First-principles data

* sphalerite-type CdTe, under biaxial strain of +1% in the (111) plane: B3LYP calculated band gap 1.56 eV; vs lab value: unstrained CdTe (F-43m): band gap = 1.56 eV (bulk)
* FePt [R-3m]: DFT-PBE density of states within about 0.2 eV of the Fermi level 0.746 states/eV per atom, mean Fermi velocity 4.529 10⁵ m/s, spin polarisation near the Fermi level -50.16 %, largest spin moment on one atom 2.841 μB; vs lab value: FePt (P4/mmm): ordered moment = 2.8 μB (for Fe)